Calculated properties

crystal	space group	system	functional	remark	result	experiment
CuPtO3	Cmmm	-	MACE-MPA-0 (machine-learned potential)	-	wavenumber of the lowest-lying optical phonon at the Brillouin zone centre (negative if imaginary) 84.00 1/cm	-
Sc-Nb-In compound ScNb2In3	Cmmm	-	PET-MAD-S 1.6 (machine-learned potential)	-	wavenumber of the lowest-lying optical phonon at the Brillouin zone centre (negative if imaginary) 111.7 1/cm	-
AuZrP2 (gold zirconium phosphide)	P4/nmm	-	DFT-PBEsol	-	wavenumber of the lowest-lying optical phonon at the Brillouin zone centre (negative if imaginary) -87.08 1/cm	-
MgZn3Se2Te2	Cmm2	-	PET-MAD-S 1.6 (machine-learned potential)	-	wavenumber of the lowest-lying optical phonon at the Brillouin zone centre (negative if imaginary) 62.80 1/cm	-
CsScCdCl6	P312	-	MACE-MPA-0 (machine-learned potential)	-	wavenumber of the lowest-lying optical phonon at the Brillouin zone centre (negative if imaginary) 43.01 1/cm	-
Na4UO5	I4/m	+2.25% uniaxial strain along [001]	DFT-r2SCAN	-	wavenumber of the lowest-lying optical phonon at the Brillouin zone centre (negative if imaginary) 127.2 1/cm; mean high-frequency relative permittivity 3.305; n_∞ (orientational average) 1.818; signed birefringence (n_ε − n_ω) 0.092	-
Pt-Pd-Au-Ga compound PtPdAuGa	P4mm	-	DFT-PBEsol	-	wavenumber of the lowest-lying optical phonon at the Brillouin zone centre (negative if imaginary) 71.81 1/cm	-
Mn-Fe-Ni compound MnFe3Ni8	Fmmm	-	DFT-r2SCAN	-	wavenumber of the lowest-lying optical phonon at the Brillouin zone centre (negative if imaginary) 105.6 1/cm	-
KNaAl2Ge2 (potassium sodium aluminum germanide)	P4mm	at p = 4 GPa	DFT-r2SCAN	-	wavenumber of the lowest-lying optical phonon at the Brillouin zone centre (negative if imaginary) 81.83 1/cm	-
BN	F-43m	+1% biaxial strain in the (111) plane	DFT-PBEsol	-	wavenumber of the lowest-lying optical phonon at the Brillouin zone centre (negative if imaginary) 1014 1/cm; mean high-frequency relative permittivity 4.652; n_∞ (orientational average) 2.157; signed birefringence (n_ε − n_ω) -0.016	unstrained BN (F-43m): refractive index 2.1 (300 K, infrared); unstrained BN (cubic, F-43m): electronic permittivity 4.5 (300 K); unstrained BN (hexagonal layered (hBN), P63/mmc): size of the birefringence 0.9 (single crystal, at 250 nm, optically negative, imaging spectroscopic ellipsometry)
Fe4CoPd2Ni	I4/mmm	-	SevenNet-l3i5 (machine-learned potential)	-	wavenumber of the lowest-lying optical phonon at the Brillouin zone centre (negative if imaginary) -134.1 1/cm	-
Co-Ni-Pd compound Co2NiPd	P21/m	-	EAM (force field)	-	wavenumber of the lowest-lying optical phonon at the Brillouin zone centre (negative if imaginary) 65.51 1/cm	-
Mg3Zn4Se7 (magnesium zinc selenide)	R3m	-	DFT-PBEsol	-	wavenumber of the lowest-lying optical phonon at the Brillouin zone centre (negative if imaginary) 25.99 1/cm	-
W-Ru-Ir-Co compound W2Ru3IrCo2	Pmm2	-	SevenNet-0 (machine-learned potential)	-	wavenumber of the lowest-lying optical phonon at the Brillouin zone centre (negative if imaginary) 60.02 1/cm	-
FrKLiAuTe2	P3m1	-	PET-MAD-S 1.6 (machine-learned potential)	-	wavenumber of the lowest-lying optical phonon at the Brillouin zone centre (negative if imaginary) 32.15 1/cm	-
Fe-Co compound Fe7Co2	P-3m1	-	PET-OMat-S (machine-learned potential)	-	wavenumber of the lowest-lying optical phonon at the Brillouin zone centre (negative if imaginary) 141.7 1/cm	-
Mo-Rh-Ga compound MoRh6Ga	P4/mmm	-	DFT-PBEsol	-	wavenumber of the lowest-lying optical phonon at the Brillouin zone centre (negative if imaginary) 114.3 1/cm	-
C18H12Br4	P-1	-	r²SCAN+D3(BJ)	-	wavenumber of the lowest-lying optical phonon at the Brillouin zone centre (negative if imaginary) 31.87 1/cm	-
Hf3CoO (hafnium cobalt oxide)	Cmcm	-	DFT-PBEsol	-	wavenumber of the lowest-lying optical phonon at the Brillouin zone centre (negative if imaginary) 80.35 1/cm	-
C7Si5	Pm	-	GFN1-xTB (tight binding)	-	wavenumber of the lowest-lying optical phonon at the Brillouin zone centre (negative if imaginary) 148.4 1/cm	-
XeC2O4F2	C2/m	at 1.5 GPa	rVV10	doubtful	wavenumber of the lowest-lying optical phonon at the Brillouin zone centre (negative if imaginary) 66.41 1/cm	-
Cr7Si (chromium silicide)	Pm-3	-	MACE-MPA-0 (machine-learned potential)	-	wavenumber of the lowest-lying optical phonon at the Brillouin zone centre (negative if imaginary) 158.8 1/cm	-
V-Ru compound V2Ru	P-3m1	-	SOGGA11	-	wavenumber of the lowest-lying optical phonon at the Brillouin zone centre (negative if imaginary) 204.5 1/cm	-
CuAu-ordered Ga2PAs	P-4m2	+2% biaxial strain in the (001) plane	DFT-PBEsol	-	wavenumber of the lowest-lying optical phonon at the Brillouin zone centre (negative if imaginary) 87.31 1/cm	-